Simulation summary

DFT-PBEsol run on YbIn2Sb2 (space group P-3m1) finished: theoretical density = 7.177 g/cm^3, ⟨dNN⟩ = 2.997 Å, lattice parameter along the a axis = 4.497 Å, unit-cell edge length c = 8.536 Å, mean distance between the indium site and the 4 closest atoms = 3.073 Å
DFT-PBE run on Zr3Hf (space group Pm-3m) finished: theoretical density = 8.161 g/cm^3, ⟨dNN⟩ = 3.192 Å, lattice parameter along the a axis = 4.514 Å, mean distance between the hafnium site and the 12 closest atoms = 3.192 Å
DFT (LDA) run on FeGeSiO6 (space group P2) finished: theoretical density = 2.931 g/cm^3, ⟨dNN⟩ = 1.669 Å, lattice parameter along the a axis = 5.038 Å, length of lattice vector b = 5.979 Å, unit-cell edge length c = 5.323 Å, angle between the a and c axes of the conventional cell = 116.8 degrees
DFT-PBE run on ordered Cd0.5Zn0.5O (space group P-6m2) finished: theoretical density = 6.129 g/cm^3, ⟨dNN⟩ = 2.157 Å, lattice parameter along the a axis = 3.736 Å, unit-cell edge length c = 4.702 Å, mean distance between the cadmium site and the 5 closest atoms = 2.235 Å
PBE+D3(BJ) run on ordered CaCl1.5Br0.5 (space group P3m1) finished: theoretical density = 2.586 g/cm^3, ⟨dNN⟩ = 2.770 Å, lattice parameter along the a axis = 4.113 Å, unit-cell edge length c = 11.68 Å, mean distance between the calcium site and the 6 closest atoms = 2.782 Å
DFT-PBEsol run on Sc5AlN6 (space group C2/m) finished: theoretical density = 4.340 g/cm^3, ⟨dNN⟩ = 2.181 Å, lattice parameter along the a axis = 16.16 Å, length of lattice vector b = 3.116 Å, unit-cell edge length c = 5.407 Å, angle between the a and c axes of the conventional cell = 109.2 degrees
DFT (r2SCAN) run on CdSiAs2 (space group Aem2) finished: theoretical density = 4.974 g/cm^3, ⟨dNN⟩ = 2.405 Å, lattice parameter along the a axis = 8.339 Å, length of lattice vector b = 8.221 Å, unit-cell edge length c = 11.31 Å, mean distance between the silicon site and the 4 closest atoms = 2.388 Å; vs expt.: CdSiAs2 (chalcopyrite, I-42d): density 5.12 g/cm³ (from lattice constants)
DFT-PBEsol run on B1 lanthanum arsenide finished: theoretical density = 6.224 g/cm^3, ⟨dNN⟩ = 3.055 Å, lattice parameter along the a axis = 6.111 Å, mean distance between the arsenic site and the 6 closest atoms = 3.055 Å; vs expt.: a = 6.137 Å (NaCl type)
DFT-PBEsol run on In4NPAs2 (space group R3m) finished: theoretical density = 5.638 g/cm^3, ⟨dNN⟩ = 2.434 Å, lattice parameter along the a axis = 4.067 Å, unit-cell edge length c = 40.35 Å, average distance from the In site to the atoms in its nearest-neighbour shell = 2.504 Å
PBE+D3(BJ) run on ordered SnS1.25Se0.75 (space group P3m1) finished: theoretical density = 5.325 g/cm^3, ⟨dNN⟩ = 2.687 Å, lattice parameter along the a axis = 3.690 Å, unit-cell edge length c = 23.06 Å, mean distance between the tin site and the 6 closest atoms = 2.708 Å
DFT-PBE run on Mn2Au3Ni3 (space group P-4m2) finished: theoretical density = 12.76 g/cm^3, ⟨dNN⟩ = 2.672 Å, lattice parameter along the a axis = 3.831 Å, unit-cell edge length c = 7.776 Å, mean distance between the gold site and the 12 closest atoms = 2.738 Å
DFT-PBEsol run on face-centered tetragonal indium finished: theoretical density = 7.428 g/cm^3; vs expt.: density 7.3 g/cm³ (distorted fcc)
DFT (r2SCAN) run on Nb6PtAu (space group Pm-3), -1.6% biaxial strain in the (001) plane finished: theoretical density = 11.53 g/cm^3, ⟨dNN⟩ = 2.614 Å, smallest first-neighbour distance of platinum = 2.848 Å, longest Pt–neighbour distance in the first coordination sphere = 2.904 Å, εzz (z normal to the (001) plane) = 0.950 %
DFT-PBEsol run on Ga3Sb2As (space group P3m1) finished: theoretical density = 5.485 g/cm^3, ⟨dNN⟩ = 2.548 Å, lattice parameter along the a axis = 4.223 Å, unit-cell edge length c = 10.34 Å, mean distance between the antimony site and the 4 closest atoms = 2.619 Å
DFT (r2SCAN) run on B2 CuZn, -1.2% biaxial strain in the (110) plane finished: theoretical density = 8.696 g/cm^3, ⟨dNN⟩ = 2.501 Å, smallest first-neighbour distance of copper = 2.501 Å, longest Cu–neighbour distance in the first coordination sphere = 2.538 Å, εzz (z normal to the (110) plane) = 0.983 %; vs expt.: unstrained CuZn (zhanghengite, Pm-3m): density 8.32 g/cm³ (calculated from X-ray cell)
DFT (r2SCAN) run on wurtzite zinc sulfide (space group P6_3mc), started as wurtzite finished: theoretical density = 4.134 g/cm^3, ⟨dNN⟩ = 2.333 Å, lattice parameter along the a axis = 3.805 Å, unit-cell edge length c = 6.245 Å, shortest Zn–X distance (X any atom) = 2.333 Å; vs expt.: density 4.09 g/cm³ (wurtzite 2H, X-ray density), a = 3.823 Å (298 K, powder X-ray diffraction)
DFT-PBEsol run on Mg2CdZn3Te6 (space group P3m1) finished: theoretical density = 5.055 g/cm^3, ⟨dNN⟩ = 2.679 Å, lattice parameter along the a axis = 4.417 Å, unit-cell edge length c = 21.83 Å, mean distance between the cadmium site and the 4 closest atoms = 2.775 Å
DFT-PBEsol run on B2 silver fluoride, +2% biaxial strain in the (001) plane finished: theoretical density = 8.048 g/cm^3, ⟨dNN⟩ = 2.572 Å, smallest first-neighbour distance of fluorine = 2.572 Å, longest F–neighbour distance in the first coordination sphere = 2.572 Å, εzz (z normal to the (001) plane) = -2.271 %; vs expt.: unstrained AgF (rock salt (B1), Fm-3m): density 7.076 g/cm³
DFT-PBEsol run on Ag2CO3 (space group C2/m) finished: theoretical density = 6.047 g/cm^3, ⟨dNN⟩ = 1.683 Å, lattice parameter along the a axis = 9.194 Å, length of lattice vector b = 5.075 Å, unit-cell edge length c = 6.971 Å, angle between the a and c axes of the conventional cell = 111.4 degrees; vs expt.: Ag2CO3 (P21/m): density 6.077 g/cm³ (given as specific gravity)
DFT (r2SCAN) run on La5Sn3 (space group P63/mcm) finished: theoretical density = 6.290 g/cm^3, ⟨dNN⟩ = 3.305 Å, lattice parameter along the a axis = 9.516 Å, unit-cell edge length c = 7.074 Å, mean distance between the tin site and the 11 closest atoms = 3.589 Å
DFT (LDA) run on WSeO6 (space group P6/mmm) finished: theoretical density = 5.487 g/cm^3, ⟨dNN⟩ = 1.838 Å, lattice parameter along the a axis = 7.163 Å, unit-cell edge length c = 7.331 Å, mean distance between the selenium site and the 6 closest atoms = 1.856 Å
DFT-PBE run on BaSrHfTaO6 (space group F-43m) finished: theoretical density = 8.026 g/cm^3, ⟨dNN⟩ = 2.218 Å, lattice parameter along the a axis = 8.257 Å, mean distance between the tantalum site and the 6 closest atoms = 2.035 Å
DFT-PBE run on A15 Mo3Ga, -1% biaxial strain in the (001) plane finished: theoretical density = 9.826 g/cm^3, ⟨dNN⟩ = 2.539 Å, smallest first-neighbour distance of gallium = 2.750 Å, longest Ga–neighbour distance in the first coordination sphere = 2.784 Å, εzz (z normal to the (001) plane) = 0.614 %
DFT (r2SCAN) run on ordered YIn1.5Ga0.5N3 (space group Cm) finished: theoretical density = 5.969 g/cm^3, ⟨dNN⟩ = 2.112 Å, lattice parameter along the a axis = 11.80 Å, length of lattice vector b = 3.552 Å, unit-cell edge length c = 9.876 Å, angle between the a and c axes of the conventional cell = 114.7 degrees